Calculated properties

| Compound | Space group | System | lab value | Method | Volume per atom [Å³/atom] |
|---|---|---|---|---|---|
| Ge$_{5}$Si$_{3}$ | No. 156 | +2.4% isotropic strain within the (0001) plane | - | PET-OMat-S (machine-learned potential) | 23 |
| GaScAl2O6 | R3 | +1% biaxial strain in the (0001) plane | - | DFT-PBEsol | 10 |
| Sn$_{5}$Se$_{2}$Te$_{3}$ | No. 166 | +2.4% [0001] uniaxial strain | - | PET-MAD-S 1.6 (machine-learned potential) | 31 |
| δ-WN | - | -0.5% [1$\bar{1}$00] uniaxial strain | unstrained WN (P-6m2): volume 10.23 Å³/atom (diffraction) | DFT-PBEsol | 10 |
| ordered PbS$_{0.25}$Se$_{0.25}$Te$_{0.5}$ | C2/m | -1.5% axial strain in the [100] direction | - | rev-vdW-DF2 | 32 |
| CoFePtNi | No. 47 | - | - | DFT-PBE | 12 |
| SnSb2O6 | R3 | R3 order with 80% unlike pairs | - | DFT (r2SCAN) | 15 |
| NbTa$_{3}$Si$_{4}$ | No. 47 | - | - | DFT-PBE | 16 |
| ZnTe | P6422 | - | ZnTe (F-43m): volume 28.22 Å³/atom (diffraction) | DFT-PBE | 27 |
| Cu | No. 225 | at a pressure of 12 GPa | Cu (Fm-3m) at ambient pressure: volume 11.83 Å³/atom (diffraction) | EAM (force field) | 11 |
| Zn$_{2}$PBr | No. 160 | +2% isotropic strain within the (0001) plane | - | PET-MAD-S 1.6+D3(BJ) (machine-learned potential) | 24 |
| ScGe$_{2}$SbTe$_{5}$ | No. 156 | -2% isotropic strain within the (0001) plane | - | DFT (LDA) | 27 |